Simulation summary

formula	space group	system	functional	remark	result	measured
AlRu2YSi	#107	-	DFT (PBEsol)	-	lowest optical-branch frequency at the BZ center (negative for an imaginary mode) 103.8 cm⁻¹	-
In4YN5	#119	-	DFT (PBEsol)	-	average volume per atom 16 Å³/atom	-
Cd6SeS5	#189	-	hybrid DFT (HSE06)	-	formation energy -0.6 eV atom⁻¹	-
ferroelectric NaNO2	-	pressurized to 5 GPa	PET-OMat-S (machine-learned potential)	-	average volume per atom 12 Å³/atom	NaNO2 (Imm2) at ambient pressure: volume = 13.00 Å³/atom (30 K, diffraction)
AlScO3	#148	-	DFT (PBEsol)	-	directionally averaged long-wavelength refractive index 2.044; signed birefringence (nε − nω) -0.059	-
MnCu4Se4	#121	-	DFT (PBEsol)	-	magnetization M 0.3 Bohr magnetons per atom	-
SnGe2SiS8	#81	-	hybrid DFT (HSE06)	-	calculated band gap 3.5 eV	-
hexagonal VB2	-	+3% shear deformation between [0001] and [1-100]	DFT (r2SCAN)	-	lowest optical-branch frequency at the BZ center (negative for an imaginary mode) 450.5 cm⁻¹	-
LaCaAsTe	#160	in the CaLaAsSe lattice	DFT (PBEsol)	doubtful	average high-frequency dielectric constant 11.96; directionally averaged long-wavelength refractive index 3.459	-
Fe2RuIrSr2Si4	#21	-	HSEsol	-	calculated band gap 0.0 eV	-
Ta4Ti4SiGe3	#38	+2.4% (100) biaxial strain	DFT (r2SCAN)	-	electronic DOS in a window of about ±0.4 eV centered on the Fermi energy 0.577 states/eV per atom; strain energy Es 22.27 meV/atom; mean in-plane stress (negative in compression) 8.418 GPa	-
SnTlYI6	#149	-	r2SCAN+SOC	doubtful	effective mass of electrons 0.75 m₀	-
BiBa2SbO6	#148	-	HISS	-	average volume per atom 15 Å³/atom	volume = 15.66 Å³/atom (diffraction)
WPd2	Immm	+3% biaxial strain in the (001) plane, other dimensions held	r2SCAN-L	-	electronic DOS in a window of about ±0.2 eV centered on the Fermi energy 0.625 states/eV per atom; average vF 4.801 10⁵ m/s; strain energy Es 43.09 meV/atom; mean in-plane stress (negative in compression) 14.44 GPa	-
BiPb2Au2Sb	#115	-	DFT (r2SCAN)	doubtful	electronic DOS in a window of about ±0.4 eV centered on the Fermi energy 0.315 states/eV per atom	-
Al3SbSe2	Immm	at 0.5 GPa	DFT (r2SCAN)	-	lowest optical-branch frequency at the BZ center (negative for an imaginary mode) -62.49 cm⁻¹	-